HSE06@PBE predicts that the (11-20) face of ordered Mg0.5Zn0.5S0.5Se0.5 (R3m, no. 160) (8.1 Å thick) has an ionization potential (IP) of 6.77 eV.

Experimentally, GaSe (phase not stated) has an ionisation energy of 5.4 eV. PBE+D3(BJ) predicts that a 2D sheet of δ-GaSe (P6_3mc, no. 186) (thickness 1 layer) has an ionization potential (IP) of 5.86 eV.

RPBE+D3 gives the (0001) surface of β-Si3N4 (P63/m) (4.3 Å film) an ionization potential (IP) of 5.49 eV.

DFT (LDA) predicts that a 2D sheet of InTe has an ionization potential (IP) of 4.98 eV.

DFT-PBEsol gives the (100) face of ordered Cd0.6Hg0.4Te (I-4m2, no. 119) (9.2 Å thick) an ionization potential (IP) of 5.10 eV.

DFT-PBEsol gives the (001) surface of Na3PS4 (I-43m) (13.8 Å film) an ionization potential (IP) of 5.74 eV.

DFT-PBE predicts that the (010) face of MgSnO2 (P2_1/m, no. 11) (7.0 Å thick) has an ionization potential (IP) of 4.58 eV.

Experiment gives SiO2 (amorphous) an ionisation energy of 9.4 eV. DFT-PBE predicts that the (110) face of orthorhombic tridymite (SiO2) (C222_1, no. 20) (4.3 Å thick) has an ionization potential (IP) of 8.36 eV.

PBE+D3 gives a (110) thin film of ordered Mg0.5Zn0.5O (around 8 Å thick, {100} surface in the parent cubic setting) an ionization potential (IP) of 4.49 eV.

DFT-PBE gives the (100) face of HfNF (Pmn2_1, no. 31) (5.0 Å thick) an ionization potential (IP) of 5.85 eV.

DFT (LDA) predicts that the (010) face of Sc2AlN3 (Immm, no. 71) (4.5 Å thick) has an ionization potential (IP) of 4.11 eV.

Measurements on TiO2 (P42/mnm) find an ionisation energy of 8 eV ((110) face). DFT (LDA) predicts that the (100) surface of rutile TiO2 (P42/mnm) (9.3 Å film) has an ionization potential (IP) of 8.00 eV.

DFT-PBEsol gives the (100) face of Cu2NI (C2, no. 5) (4.7 Å thick) an ionization potential (IP) of 5.38 eV.

DFT (LDA) gives a 2D sheet of As2Te3 (C2/m, no. 12) (3-layer slab) an ionization potential (IP) of 4.99 eV.

DFT (LDA) gives a 2D sheet of BiSbS3 (R3m, no. 160) (thickness 1 layer) (remark: doubtful) an ionization potential (IP) of 6.41 eV.

DFT-r2SCAN predicts that the (11-20) face of wurtzite MgSe (6.3 Å thick) has an ionization potential (IP) of 6.29 eV.

SCAN gives a 2D sheet of ordered In0.5Ga0.5S (R3m, no. 160) (thickness 1 layer) (remark: doubtful) an ionization potential (IP) of 6.82 eV.

DFT-r2SCAN predicts that the (10-10) face of ordered Si0.5Ge0.5 (P6_3mc, no. 186) (H-terminated 13.6 Å slab) has an ionization potential (IP) of 4.47 eV.

DFT-PBEsol gives the (11-20) face of MgSiN2 (P3m1, no. 156) (9.3 Å thick) an ionization potential (IP) of 4.71 eV.

DFT-PBEsol predicts that the (11-20) face of ordered Mg0.5Hg0.5Te (R3m, no. 160) (6.9 Å thick) has an ionization potential (IP) of 5.26 eV.

revPBE predicts that the (010) face of Cs2AgCuO2 (C2/m, no. 12) (8.9 Å thick) has an ionization potential (IP) of 2.09 eV.

DFT-PBEsol gives the (100) face of YSc2InN4 (I-4m2, no. 119) (4.6 Å thick) an ionization potential (IP) of 3.61 eV.

DFT (LDA) gives a 2D sheet of ordered Zn0.25Cd0.75Se (I-42m, no. 121) (5-layer slab) an ionization potential (IP) of 5.84 eV.

PBEsol+D3 gives the (11-20) face of ordered In0.5Al0.5N (R3m, no. 160) (10.0 Å thick) an ionization potential (IP) of 5.16 eV.

DFT-PBEsol predicts that the (100) face of Cd3SSe2 (I-4m2, no. 119) (6.5 Å thick) has an ionization potential (IP) of 5.69 eV.

Experiment gives GeSe (orthorhombic layered, Pnma) an ionisation energy of 5.48 eV (XPS). DFT (LDA) predicts that a 2D sheet of orthorhombic GeSe (thickness 1 layer) has an ionization potential (IP) of 4.38 eV.

DFT-PBE predicts that the (100) face of ordered Mg0.2Zn0.8O (I-4, no. 82) (3.6 Å thick) has an ionization potential (IP) of 6.22 eV.

DFT-PBE predicts that the (100) face of HfSnO4 (P-42_1m, no. 113) (4.8 Å thick) has an ionization potential (IP) of 7.77 eV.

DFT-PBE gives the (11-20) face of rhombohedral CsGeBr3 (R3m, no. 160) (12.0 Å thick) an ionization potential (IP) of 5.71 eV.

Experiment gives GaS (P63/mmc) an ionisation energy of 6.5 eV (ultraviolet photoemission in ultrahigh vacuum). r2SCAN+rVV10 gives a 2D sheet of GaS (R-3m, no. 166) (3-layer slab) an ionization potential (IP) of 6.03 eV.

DFT-PBE gives the (11-20) face of CaZn2Sb2 (P-3m1, no. 164) (4.4 Å thick) an ionization potential (IP) of 4.57 eV.

Experimentally, GeS0.5Se0.5 (alloy, Pnma) has an ionisation energy of 5.6 eV (XPS). DFT (LDA) predicts that a 2D sheet of ordered GeS0.5Se0.5 (Pmc2_1, no. 26) (2-layer slab) (remark: doubtful) has an ionization potential (IP) of 5.15 eV.